First-principles data

As measured, PbS0.5Se0.5 (alloy, Fm-3m) has a band gap of 0.33 eV (300 K). According to r2SCAN+rVV10, ordered PbS0.5Se0.5 [Amm2, orthorhombic] has a calculated direct band gap of 1.266 eV. According to DFT (PBE), Cu2PbSe4Sn [I-4, tetragonal] has a volume per atom of 28 Å³ per atom. According to HSEsol, Al2GaP3 [P-3m1, trigonal] has a calculated bandgap of 0.0 eV. Experiment gives AlGaO3 (alloy, R-3c) a band gap of 6.45 eV (film, XPS energy-loss onset). According to DFT (PBEsol), AlGaO3 [R3c, rhombohedral] (+0.8% strain applied along the [0001] axis) has a calculated bandgap of 3.8 eV. At the DFT (PBE) level, InS2ScTe [Imm2, orthorhombic] shows a volume per atom of 34 Å³ per atom. According to PET-OMat-S (machine-learned potential), Ge3NbTa2 [P-3m1, trigonal] has a formation energy from the elements of 0.0 eV atom⁻¹. In experiments on unstrained SrRuO3 (perovskite, Pnma), the ordered moment is 1.4 μB (for Ru, neutron diffraction). According to PW91, SrRuO3 [I4/mcm] (-2.4% biaxial strain in the (001) plane) has a density of electronic states g(E) within roughly 0.2 eV on either side of the Fermi level of 0.495 states/eV per atom, a spin polarisation in the vicinity of the Fermi level of -18.69 % and a maximum atom-resolved spin moment of 1.152 μB. Measurements on unstrained GeMnRh2 (Fm-3m) find a net moment of 1.16 μB/atom. At the DFT (PBE) level, GeMnRh2 [Fm-3m, cubic] (with the lattice vectors of MnCo2Ge) shows a magnetic moment per atom of 1.1 μB/atom. At the LAK level, ordered Si0.5Ge0.5 [P3m1, trigonal] ((0001) in-plane biaxial strain of +3.6%) shows a calculated direct band gap of 0.664 eV. According to MACE-MPA-0 (machine-learned potential), Ni2PdPtSi4 [Pm, monoclinic] has a volume per atom of 14 Å³ per atom. At the DFT (r2SCAN) level, ordered Ga0.5Al0.5P [P-4m2, tetragonal] shows a lowest optical phonon frequency at Γ (imaginary shown as negative) of 131.1 cm^-1. According to DFT (LDA), CoMgO2 [P3m1, trigonal] (remark: not the ground state) has a formation energy from the elements of -1.8 eV atom⁻¹.